Calculated properties

We ran MACE-MPA-0 (machine-learned potential) on wurtzite AlN (space group P63mc) and found that its Voigt–Reuss–Hill shear modulus is 107.5 GPa, its E_VRH is 267.8 GPa, its C11 is 360.7 GPa, its C12 is 133.0 GPa, its C13 is 90.20 GPa and its C33 is 262.7 GPa. Experimentally, AlN (P63mc) has a shear modulus of 130 GPa, a Young's modulus of 350 GPa (typical value), a C11 of 411 GPa (wurtzite, single crystal, Brillouin scattering), a C12 of 140 GPa (wurtzite, 300 K), a C13 of 100 GPa (wurtzite, 300 K) and a C33 of 395 GPa (hexagonal, single crystal, 298 K).

We ran r²SCAN on the cesium telluride Cs₂Te₃ (space group Cmc2₁, orthorhombic) and found that its Voigt–Reuss–Hill shear modulus is 6.58 GPa, its E_VRH is 16.47 GPa, its νH is 0.253, its longitudinal wave velocity of the polycrystalline aggregate is 2.076 km/s and its polycrystalline shear wave velocity is 1.194 km/s.

When L12 Ag₃Au (on the lattice of Ag3In) is calculated with SevenNet-l3i5 (machine-learned potential), the Voigt–Reuss–Hill shear modulus is 14.50 GPa, the E_VRH is 40.90 GPa, the C11 is 90.99 GPa, the C12 is 68.39 GPa, the C44 is 17.14 GPa and the νH is 0.410.

We ran SevenNet-l3i5 (machine-learned potential) on Hf₂GeSiO₈ (space group Pmmm, orthorhombic) and found that its Voigt–Reuss–Hill shear modulus is 117.0 GPa, its E_VRH is 299.9 GPa, its νH is 0.281, its longitudinal wave velocity of the polycrystalline aggregate is 7.152 km/s, its polycrystalline shear wave velocity is 3.946 km/s and its θD^el is 592.6 K.

We ran CHGNet 0.3.0 (machine-learned potential) on B1 HfN and found that its Voigt–Reuss–Hill shear modulus is 45.01 GPa, its E_VRH is 127.3 GPa, its C11 is 324.8 GPa, its C12 is 210.0 GPa, its C44 is 38.22 GPa and its νH is 0.414. Experiment gives it a shear modulus of 202 GPa (cubic), a Young's modulus of 464 GPa (NaCl type), a C11 of 679 GPa (rock salt), a C12 of 119 GPa (rock salt), a C44 of 150 GPa (295 K, neutron scattering) and a Poisson's ratio of 0.28 (sound velocity).

When Sn₃SSeTe (space group P3m1, trigonal) is calculated with r²SCAN+rVV10, the Voigt–Reuss–Hill shear modulus is 17.76 GPa, the E_VRH is 46.20 GPa, the C11 is 87.72 GPa, the C12 is 25.00 GPa and the C13 is 27.43 GPa.

We ran MACE-MPA-0 (machine-learned potential) on Ni₂AuSn intermetallic (space group Pm3̄m, cubic) and found that its Voigt–Reuss–Hill shear modulus is 30.57 GPa, its E_VRH is 85.64 GPa, its ω_max(Γ) of the simulation cell is 192.6 cm^-1 and its E − E(Fm3̄m ordering) is 52.91 meV/atom.

We ran PET-OMAD-S (machine-learned potential) on the gallium scandium aluminum nitride GaSc₂AlN₄ (space group P2/m, monoclinic) and found that its Voigt–Reuss–Hill shear modulus is 124.8 GPa, its E_VRH is 316.0 GPa, its νH is 0.266, its longitudinal wave velocity of the polycrystalline aggregate is 8.819 km/s, its polycrystalline shear wave velocity is 4.980 km/s and its θD^el is 765.3 K.